{"compound": "Ti₂NbVSi₄", "space_group": "Pmmm", "system": "+1.5% biaxial strain in the (001) plane", "method": "DFT (PBEsol)", "volume per atom [Å^3/atom]": 14.4}
{"compound": "NbPC", "space_group": "R-3m", "method": "rev-vdW-DF2", "volume per atom [Å^3/atom]": 13.1}
{"compound": "brookite TiO2", "space_group": "Pbca", "system": "+1.6% biaxial strain in the (010) plane", "method": "GFN1-xTB (tight binding)", "volume per atom [Å^3/atom]": 9.8, "experiment": "unstrained TiO2 (Pbca): volume = 10.72 Å³/atom (diffraction)"}
{"compound": "GeSi₃C₃Sn", "space_group": "C2", "method": "SCAN", "volume per atom [Å^3/atom]": 13.8}
{"compound": "PdAg₂Cu₃Sn₂", "space_group": "Pm", "system": "-2.4% uniaxial strain along [100]", "method": "PET-MAD-S 1.6 (machine-learned potential)", "volume per atom [Å^3/atom]": 15.8}
{"compound": "CdHgS₂", "space_group": "Cm", "system": "-0.5% uniaxial strain along [100]", "method": "DFT (r2SCAN)", "volume per atom [Å^3/atom]": 25.8}
{"compound": "Sr₂NbTiO₆", "space_group": "P4/mmm", "method": "PET-OMAD-S (machine-learned potential)", "volume per atom [Å^3/atom]": 12.4}
{"compound": "Ta₃Mo₂VC₆", "space_group": "Pm", "system": "-4.5% biaxial strain in the (100) plane", "method": "DFT (PBE)", "volume per atom [Å^3/atom]": 10.1}
{"compound": "LiLaMn₂F₈", "space_group": "I422", "method": "PBE+U", "volume per atom [Å^3/atom]": 13.4}
{"compound": "MgCd2Zn3O6", "space_group": "R3", "method": "SevenNet-l3i5 (machine-learned potential)", "volume per atom [Å^3/atom]": 13.8}
{"compound": "CdMnSe₂", "space_group": "Pm", "method": "PBE+U", "volume per atom [Å^3/atom]": 28.4}
{"compound": "InGaAlAs₃", "space_group": "Pmm2", "method": "PET-MAD-S 1.6+D3(BJ) (machine-learned potential)", "volume per atom [Å^3/atom]": 24.2}
{"compound": "Ti3Cr2N5", "space_group": "C2/m", "system": "-0.8% biaxial strain in the (010) plane", "method": "MACE-MPA-0 (machine-learned potential)", "volume per atom [Å^3/atom]": 8.9}
{"compound": "HfZr", "space_group": "P6̄m2", "method": "DFT-LDA", "volume per atom [Å^3/atom]": 21.3}
{"compound": "WMoP₂I₂", "space_group": "P6̄m2", "method": "rev-vdW-DF2", "volume per atom [Å^3/atom]": 20.7}
{"compound": "HfZrS4", "space_group": "P-3m1", "system": "-1.6% uniaxial strain along [1-100]", "method": "PBE+D3(BJ)", "volume per atom [Å^3/atom]": 21.4}
{"compound": "NaNbO₃", "space_group": "R3m", "method": "PET-OMat-S (machine-learned potential)", "volume per atom [Å^3/atom]": 13.1, "experiment": "NaNbO3 (Pbcm): volume = 11.89 Å³/atom (diffraction)"}
{"compound": "cristobalite-type BAsO₄", "system": "+3% biaxial strain in the (001) plane", "method": "PBE+D3(BJ)", "volume per atom [Å^3/atom]": 11.9, "experiment": "unstrained BAsO4 (I-4): volume = 11.26 Å³/atom (diffraction)"}
{"compound": "Sn₅C₄Ge", "space_group": "R3m", "method": "DFT-LDA", "volume per atom [Å^3/atom]": 18.0}
{"compound": "ZrWSn₂Se₄S₄", "space_group": "C2/m", "method": "MACE-MPA-0 (machine-learned potential)", "volume per atom [Å^3/atom]": 25.2}
{"compound": "Sc₂Mo₄Al₃C₃", "space_group": "Cmcm", "system": "-0.8% biaxial strain in the (001) plane", "method": "SevenNet-0 (machine-learned potential)", "volume per atom [Å^3/atom]": 14.3}
{"compound": "ZrHfO₄", "space_group": "I4̄m2", "method": "DFT (PBEsol)", "volume per atom [Å^3/atom]": 14.0}
{"compound": "Cd₂AsI", "space_group": "P6̄m2", "system": "at 2 GPa", "method": "DFT (PBEsol)", "volume per atom [Å^3/atom]": 25.1}
{"compound": "ZrSiC₂", "space_group": "P3m1", "system": "P3m1 order with 12% unlike pairs", "method": "MACE-MPA-0 (machine-learned potential)", "volume per atom [Å^3/atom]": 13.5}